According to DFT (PBEsol), tetragonal ZrS [P4/nmm] (-0.75% biaxial strain parallel to (001)) has a D(E) averaged from about 0.2 eV below to about 0.2 eV above E_F of 0.650 states/eV per atom.
According to PET-OMat-S (machine-learned potential), cubic NbRu2Al [Fm-3m] has a bulk modulus of 224 GPa.
At the optB88-vdW level, rhombohedral InGaO3 [R32] (-1% biaxial strain parallel to (11-20)) shows a calculated minimum direct band gap of 1.593 eV. When unstrained InGaO3 (β-Ga2O3 type, C2/m) is measured, the band gap is 3.3 eV (approximate).
At the LAK level, hexagonal Ba2Ag2CTe [P-6m2] (constrained to the Ba2Ag2CSe lattice) shows a calculated minimum direct band gap of 0.624 eV.
According to DFT (LDA), NiAs-type CrSb [P6_3/mmc] has a volume per atom of 18.5 Å^3/atom. When it is measured, the volume is 19.88 Å³/atom (diffraction).
According to MACE-MPA-0 (machine-learned potential), rhombohedral In3ScO6 [R3] has a C44 of 63.55 GPa, a ν_H of 0.318, a speed of sound (longitudinal, polycrystalline) of 6.239 km/s, a polycrystalline transverse sound velocity of 3.224 km/s and a θ_D^el of 457.9 K.
At the DFT (PBEsol) level, monoclinic In7P5As2 [C2] (C2 atomic arrangement with 43% mixed pairs) shows a volume per atom of 26.2 Å^3/atom.
At the PBE0@PBE level, an atomically thin sheet of GeSb2Se4 (remark: doubtful) shows an E_vac − E_CBM of 5.21 eV.
At the DFT (PBEsol) level, Hf6AlC7 [R-3m] shows a volume per atom of 12.0 Å^3/atom.
According to DFT (PBE), KMgYN2 [P-4m2] (at 3 GPa) has a hole effective mass (harmonic mean over directions) of 2.474 m_e.
According to PBE+U, monoclinic Mn2Co3NiO6 [C2/m] has a largest local magnetic moment (spin contribution) of 4.060 Bohr magnetons.
At the PET-OMat-S (machine-learned potential) level, cubic Zr3VC4 [Pm-3m] (-2% biaxial strain parallel to (110)) shows an energy relative to the unstrained structure of 15.57 meV atom⁻¹ and an average in-plane stress (tensile positive) of -10.62 GPa.
At the DFT (PBE) level, rhombohedral BAlSb2 [R3m] shows a theoretical density of 4.821 g cm⁻³, an average nearest-neighbor distance of 2.409 Å, an a of 4.052 Å, a c-axis length of 20.44 Å and a mean distance d_avg of the 4 nearest atoms from the B site of 2.408 Å.
At the PET-OMAD-S (machine-learned potential) level, GaBSb2 [P3m1] shows a bulk modulus of 68 GPa.
At the DFT (PBE) level, cubic Li2Y [Fd-3m] shows a D(E) averaged from about 0.2 eV below to about 0.2 eV above E_F of 0.928 states/eV per atom, an arithmetic mean of the Voigt and Reuss shear moduli of 10.40 GPa, an E_Hill of 27.54 GPa, a C11 of 41.43 GPa, a C12 of 18.48 GPa and a C44 of 9.73 GPa.
At the DFT (r2SCAN) level, an atomically thin sheet of ordered MoSe0.5Te1.5 shows a calculated VBM–CBM gap of 1.34 eV.
According to MACE-MPA-0 (machine-learned potential), orthorhombic Pt5PdGe2Si [Amm2] has a volume per atom of 15.4 Å^3/atom.
At the WC level, trigonal Li2ZrF6 shows a calculated VBM–CBM gap of 6.70 eV.
According to DFT (r2SCAN), tetragonal Sr2ZrRuO6 [I4/m] has a D(E) averaged from about 0.2 eV below to about 0.2 eV above E_F of 0.256 states/eV per atom, a spin polarisation near the Fermi level of -100 % and a largest local magnetic moment (spin contribution) of 1.458 Bohr magnetons.
At the WC level, tetragonal HfPd2 [I4/mmm] shows a volume per atom of 16.6 Å^3/atom.
According to MACE-MPA-0 (machine-learned potential), monoclinic CoNi4Si10 [C2/m] has a volume per atom of 13.3 Å^3/atom.
At the DFT (r2SCAN) level, rhombohedral ordered Sn0.5Ge0.5Se0.5Te0.5 [R3m] (+2.25% shear, axes [0001] and [1-100]) shows an electron effective mass m* of 0.18 m_e.
According to DFT (PBE), FeCo2Te4 [C2/m] has a volume per atom of 19.8 Å^3/atom.
At the DFT (PBEsol) level, rhombohedral MnCrTi2O6 [R3] shows a D(E) averaged from about 0.2 eV below to about 0.2 eV above E_F of 0.334 states/eV per atom, a spin polarisation near the Fermi level of -95.32 % and a largest local magnetic moment (spin contribution) of 4.152 Bohr magnetons.